Calculated properties

DFT-HSE06 predicts that Hf_In (site 1 of 4) in In2GaAs2Sb (space group No. 6) (12.5% Hf substitution) has a calculated widest band gap in the vicinity of the Fermi level of 0.499 eV and a calculated energy of the lowest unoccupied state relative to the highest occupied state of 0.000 eV. r²SCAN50 predicts that MgCd2Zn3Te6 (space group Pmm2) has a calculated widest band gap in the vicinity of the Fermi level of 4.421 eV and a calculated energy of the lowest unoccupied state relative to the highest occupied state of 4.421 eV. DFT-r2SCAN gives W_Hf in tetragonal SrHfO3 (1-in-6 replacement) a calculated widest band gap in the vicinity of the Fermi level of 2.763 eV and a calculated energy of the lowest unoccupied state relative to the highest occupied state of 0.000 eV. In experiments on undoped SrHfO3 (cubic perovskite, Pm-3m), the band gap is 6.1 eV. DFT-HSE06 gives neutral Va_S (site 2 of 2) in Pb8S4Se3Te (space group No. 2) (supercell of 32 atoms) a calculated widest band gap in the vicinity of the Fermi level of 0.454 eV and a calculated energy of the lowest unoccupied state relative to the highest occupied state of 0.454 eV. HISS predicts that neutral Va_O (next to 2 Co, 1 Fe and 1 Ni) in CoFeNiO4 (space group No. 74) (supercell of 28 atoms) has a calculated widest band gap in the vicinity of the Fermi level of 1.891 eV, a calculated energy of the lowest unoccupied state relative to the highest occupied state of 1.891 eV, a total magnetic moment per cell of 28 μ_B and a maximum spin magnetic moment on a single atom of 4.059 μ_B. DFT-HSE06 predicts that neutral Cs_i in CsF2 (space group No. 139) (supercell of 30 atoms) has a calculated widest band gap in the vicinity of the Fermi level of 3.508 eV, a calculated energy of the lowest unoccupied state relative to the highest occupied state of 3.508 eV, a total magnetic moment per cell of 1 μ_B and a maximum spin magnetic moment on a single atom of 0.485 μ_B. DFT-PBEsol predicts that neutral Va_Sc (site 1 of 2) in MgSc2HfO6 (space group No. 146) (supercell of 40 atoms) has a calculated widest band gap in the vicinity of the Fermi level of 4.008 eV and a calculated energy of the lowest unoccupied state relative to the highest occupied state of 0.218 eV. DFT-HSE06 gives Na2ZnSn2S6 (space group No. 43) a calculated widest band gap in the vicinity of the Fermi level of 2.875 eV and a calculated energy of the lowest unoccupied state relative to the highest occupied state of 2.875 eV. When it is measured, the band gap is 2.71 eV (orthorhombic). DFT-r2SCAN gives Fe substituting for Zr in ZrV2O7 (space group Pa-3) (1 in 4) a calculated widest band gap in the vicinity of the Fermi level of 0.960 eV and a calculated energy of the lowest unoccupied state relative to the highest occupied state of 0.000 eV. Experiment gives undoped ZrV2O7 (Pa-3) an optical gap of 2.05 eV (ceramic, 298 K, UV-vis absorption). DFT-HSE06 gives neutral Va_Mo in LiYMo3O8 (space group No. 156) (supercell of 26 atoms) a calculated widest band gap in the vicinity of the Fermi level of 1.687 eV and a calculated energy of the lowest unoccupied state relative to the highest occupied state of 1.687 eV. DFT (LDA) gives a neutral Hg-on-Zn antisite (next to 2 S and 2 Se) in HgZn3SSe3 (space group P1) (32-atom cell) a calculated widest band gap in the vicinity of the Fermi level of 0.256 eV and a calculated energy of the lowest unoccupied state relative to the highest occupied state of 0.256 eV. revM06 gives InAl5As2Sb4 (space group No. 156) a calculated widest band gap in the vicinity of the Fermi level of 1.925 eV and a calculated energy of the lowest unoccupied state relative to the highest occupied state of 1.925 eV. DFT-HSE06 predicts that a neutral Se vacancy in Sr3SSe2 (space group Immm) (30-atom cell) has a calculated widest band gap in the vicinity of the Fermi level of 2.153 eV, a calculated energy of the lowest unoccupied state relative to the highest occupied state of 0.920 eV, a total magnetic moment per cell of 0.000 μ_B and a maximum spin magnetic moment on a single atom of 0.000 μ_B. DFT-HSE06 predicts that a nanosheet of In2SeS has a calculated widest band gap in the vicinity of the Fermi level of 2.448 eV and a calculated energy of the lowest unoccupied state relative to the highest occupied state of 2.448 eV. DFT-HSE06 predicts that zinc-blende AlP (space group F-43m) has a calculated widest band gap in the vicinity of the Fermi level of 2.359 eV and a calculated energy of the lowest unoccupied state relative to the highest occupied state of 2.359 eV. When AlP (F-43m) is measured, the band gap is 2.45 eV (300 K). optB86b-vdW predicts that Al_Ga (site 4 of 4) in Ga2PAs (space group No. 26) (12.5% Al substitution) has a calculated widest band gap in the vicinity of the Fermi level of 1.045 eV and a calculated energy of the lowest unoccupied state relative to the highest occupied state of 1.045 eV. As measured, undoped GaP0.5As0.5 (alloy, F-43m) has a band gap of 2.05 eV. DFT-PBEsol predicts that C_O (site 1 of 2) in trirutile ZnTa2O6 (1-in-24 replacement) (remark: doubtful) has a calculated widest band gap in the vicinity of the Fermi level of 0.578 eV. In experiments on undoped ZnTa2O6 (Pbcn), the band gap is 4.36 eV. DFT-HSE06 gives Al_Zn in Mg2ZnO3 (space group No. 131) (1-in-8 replacement) a calculated widest band gap in the vicinity of the Fermi level of 3.489 eV and a calculated energy of the lowest unoccupied state relative to the highest occupied state of 0.000 eV. DD-r²SCANH gives AgAlSe2 (space group P42/m) a calculated widest band gap in the vicinity of the Fermi level of 4.189 eV and a calculated energy of the lowest unoccupied state relative to the highest occupied state of 4.189 eV. In experiments on AgAlSe2 (chalcopyrite, I-42d), the band gap is 2.55 eV. DFT-HSE06 predicts that S_O (site 3 of 4) in LiHZnCO4 (space group No. 31) (1-in-16 replacement) has a calculated widest band gap in the vicinity of the Fermi level of 5.043 eV and a calculated energy of the lowest unoccupied state relative to the highest occupied state of 5.043 eV. r²SCAN0 gives LuF3 (space group No. 221) a calculated widest band gap in the vicinity of the Fermi level of 10.12 eV and a calculated energy of the lowest unoccupied state relative to the highest occupied state of 10.12 eV. SOGGA11-X gives Cs2TlRhCl6 (space group No. 225) a calculated widest band gap in the vicinity of the Fermi level of 5.765 eV and a calculated energy of the lowest unoccupied state relative to the highest occupied state of 5.765 eV. DFT-PBEsol predicts that a nanosheet of AgBSe2 has a calculated widest band gap in the vicinity of the Fermi level of 1.312 eV and a calculated energy of the lowest unoccupied state relative to the highest occupied state of 1.312 eV. HSE06+D3(BJ) gives Sb_S (site 2 of 3) in Ga8Te5S3 (space group No. 156) (1-in-9 replacement) a calculated widest band gap in the vicinity of the Fermi level of 0.595 eV, a calculated energy of the lowest unoccupied state relative to the highest occupied state of 0.000 eV and a maximum spin magnetic moment on a single atom of 0.321 μ_B. PBEsol0 gives cubic double perovskite Ba2HoTaO6 a calculated widest band gap in the vicinity of the Fermi level of 5.654 eV, a calculated energy of the lowest unoccupied state relative to the highest occupied state of 5.654 eV and a maximum spin magnetic moment on a single atom of 3.936 μ_B. DFT-HSE06 predicts that Au_Mn in Cs2MnCl4 (space group No. 12) (1-in-4 replacement) has a calculated widest band gap in the vicinity of the Fermi level of 3.019 eV, a calculated energy of the lowest unoccupied state relative to the highest occupied state of 0.000 eV, a total magnetic moment per cell of 4 μ_B and a maximum spin magnetic moment on a single atom of 4.545 μ_B. DFT-HSE06 predicts that Mg3Cd3Hg9P2Te13 (space group Cm) (close pair) has a calculated widest band gap in the vicinity of the Fermi level of 0.541 eV and a calculated energy of the lowest unoccupied state relative to the highest occupied state of 0.000 eV. DFT-HSE06 gives Pt_Zn in ZnTe (space group No. 181) (1-in-12 replacement) a calculated widest band gap in the vicinity of the Fermi level of 0.227 eV and a calculated energy of the lowest unoccupied state relative to the highest occupied state of 0.227 eV. In the lab, undoped ZnTe (F-43m) shows a band gap of 2.39 eV (2 K). HSEsol gives AlVO4 (space group F-43m) a calculated widest band gap in the vicinity of the Fermi level of 4.931 eV and a calculated energy of the lowest unoccupied state relative to the highest occupied state of 4.931 eV. DFT (LDA) gives ScIn4GaN6 (space group No. 8) a calculated widest band gap in the vicinity of the Fermi level of 0.579 eV and a calculated energy of the lowest unoccupied state relative to the highest occupied state of 0.579 eV. HSE06+D3(BJ) predicts that V substituting for Ti in HfZr2TiS8 (space group P3m1) (1 in 4) has a calculated widest band gap in the vicinity of the Fermi level of 0.841 eV, a calculated energy of the lowest unoccupied state relative to the highest occupied state of 0.841 eV, a total magnetic moment per cell of 1 μ_B and a maximum spin magnetic moment on a single atom of 1.213 μ_B. DFT-HSE06 gives antiferroelectric KCN a calculated widest band gap in the vicinity of the Fermi level of 6.977 eV and a calculated energy of the lowest unoccupied state relative to the highest occupied state of 6.977 eV.